DFT results

ZrPI, sheet, +2% biaxial strain in its plane / LDA / calculated energy band gap 1.71 eV
BaSnO₂ [P4mm, no. 99], biaxially strained by -2.25% in the (001) plane / HSE03 / calculated energy band gap 1.50 eV
beta-gallium(III) oxide, -1% [010] uniaxial strain / r2SCAN / calculated energy band gap 2.63 eV; vs measured: unstrained Ga2O3 (monoclinic, C2/m): band gap = 4.9 eV
zincblende SiGe / GW (G0W0 from PBE) / calculated energy band gap 1.05 eV; vs measured: Si0.5Ge0.5 (alloy, amorphous): optical gap = 1.43 eV (film, hydrogenated a-Si,Ge:H, about 50 at.% Ge, magnetron sputtered, Tauc plot)
SbFeO2F2 [C2/c], at 8 GPa / HSE03 / calculated energy band gap 2.05 eV
Hf₂GeSiO₈ [I4̄, no. 82], biaxially strained by -2% in the (100) plane / PBE / calculated energy band gap 4.38 eV
BaAl₂ZrO₆ [R32, no. 155] / HSEsol / calculated energy band gap 4.46 eV
TiReSi [P6̄2m, no. 189], +3% [0001] uniaxial strain / r2SCAN / calculated energy band gap 0.00 eV
tantala [Cmmm, no. 65], biaxially strained by +1% in the (100) plane / HSE06@PBE / calculated energy band gap 3.97 eV; vs measured: unstrained Ta2O5 (phase not stated): band gap = 4.0 eV
Fe₅Co₂ [Fmmm, no. 69], biaxially strained by +2.4% in the (001) plane / PBEsol / calculated energy band gap 0.00 eV
wurtzite gallium arsenide, biaxially strained by -1.2% in the (0001) plane / PBEsol / calculated energy band gap 0.19 eV; vs measured: unstrained GaAs (F-43m): band gap = 1.43 eV (bulk)
HfZr₃O₈ [P4̄m2, no. 115], biaxially strained by +1.5% in the (001) plane / GW (G0W0 from PBE) / calculated energy band gap 5.31 eV
SnSSe [P3m1, no. 156], biaxially strained by +1.6% in the (0001) plane / r²SCAN+rVV10 / calculated energy band gap 0.72 eV; vs measured: SnSSe (alloy, P-3m1): band gap = 1.59 eV (nanostructure, diffuse reflectance)
B3 beryllium sulfide, -1.5% [001] uniaxial strain / rSCAN / calculated energy band gap 3.40 eV; vs measured: unstrained BeS (F-43m): band gap = 5.5 eV
BaCa₂Ti₃O₉ [Cmmm, no. 65], biaxially strained by +0.5% in the (100) plane / PBEsol / calculated energy band gap 1.80 eV
rhombohedral BTO, -3.6% [11̄00] uniaxial strain / GW (G0W0 from PBE) / calculated energy band gap 4.12 eV; vs measured: unstrained BaTiO3 (perovskite, P4mm): band gap = 3.3 eV (approximate)
HfTaCN [P4/mmm] / WC / calculated energy band gap 0.00 eV
SnMgO₂ [Imma, no. 74], biaxially strained by +3% in the (001) plane / HSE06 / calculated energy band gap 2.44 eV
hcp cobalt, relaxed from hcp / RPBE / calculated energy band gap 0.00 eV; vs measured: band gap = 0 eV (a metal, no gap)
macedonite (PTO) / GW (G0W0 from LDA) / calculated energy band gap 3.20 eV
ZrTi₃O₈ [P1, no. 1] / GFN1-xTB (tight binding) (remark: doubtful: it relaxed to a cell whose proportions differ from the given one's by over 8%) / calculated energy band gap 2.16 eV
marcasite-type OsP2 [Pnnm] / PBEsol / calculated energy band gap 0.79 eV; vs measured: band gap = 1.13 eV (powder, 298 K, diffuse reflectance)
NaCl-type lithium iodide, P = 4 GPa / GW (G0W0 from PBE) / calculated energy band gap 5.99 eV; vs measured: LiI (Fm-3m) at ambient pressure: band gap = 6.0 eV
GaAl₅PAs₅ [P3m1, no. 156], biaxially strained by -2.25% in the (0001) plane / revPBE+D3 / calculated energy band gap 0.00 eV